{"compound": "Cu4SnSiS6", "space_group": "No. 8", "system": "biaxially strained by -1.2% in the (001) plane", "method": "DFT (LDA)", "mean atomic volume [Å³/atom]": 17.5}
{"compound": "InGa3Bi4S4", "space_group": "No. 1", "method": "rVV10", "mean atomic volume [Å³/atom]": 28.6}
{"compound": "CdIn2SnO6", "space_group": "R-3", "method": "PBEsol+D3", "mean atomic volume [Å³/atom]": 13.5}
{"compound": "SrZn5", "space_group": "No. 216", "expt.": "SrZn5 (Pnma): volume = 19.59 Å³/atom (diffraction)", "method": "DFT (LDA)", "mean atomic volume [Å³/atom]": 17.2}
{"compound": "Te2AsPI2", "space_group": "No. 6", "method": "rVV10", "mean atomic volume [Å³/atom]": 31.8}
{"compound": "LaNiAs", "space_group": "No. 109", "method": "DFT-r2SCAN", "mean atomic volume [Å³/atom]": 20.5}
{"compound": "Nb5Ni", "space_group": "Cmmm", "expt.": "Nb5Ni (Fd-3m): volume = 16.44 Å³/atom (diffraction)", "method": "DFT-PBEsol", "mean atomic volume [Å³/atom]": 16.3}
{"compound": "MgSnPAs", "space_group": "I212121", "method": "DFT-r2SCAN", "mean atomic volume [Å³/atom]": 26.3}
{"compound": "SiSe2", "space_group": "No. 72", "system": "at a pressure of 6 GPa", "expt.": "SiSe2 (Ibam) at ambient pressure: volume = 28.25 Å³/atom (diffraction)", "method": "HSE06+D3", "mean atomic volume [Å³/atom]": 22.4}
{"compound": "HfAu2Ga", "space_group": "P4/mmm", "method": "DFT-r2SCAN", "mean atomic volume [Å³/atom]": 18.1}
{"compound": "SnS2", "space_group": "No. 14", "method": "DFT (LDA)", "mean atomic volume [Å³/atom]": 25.3}
{"compound": "BaOsAsO6", "space_group": "No. 149", "method": "r²SCAN+rVV10", "remark": "not the ground state", "mean atomic volume [Å³/atom]": 14.3}
{"compound": "Lu2SiSe", "space_group": "No. 123", "method": "MS-B86bl", "mean atomic volume [Å³/atom]": 22.6}
{"compound": "Sn4SiGe3Se12", "space_group": "No. 1", "method": "r²SCAN+rVV10", "mean atomic volume [Å³/atom]": 27.4}
{"compound": "In2AlGaS4", "space_group": "No. 5", "method": "DFT-PBEsol", "mean atomic volume [Å³/atom]": 23.3}
{"compound": "Mg4InGaBi2N8", "space_group": "No. 6", "method": "MACE-MPA-0 (machine-learned potential)", "mean atomic volume [Å³/atom]": 14.7}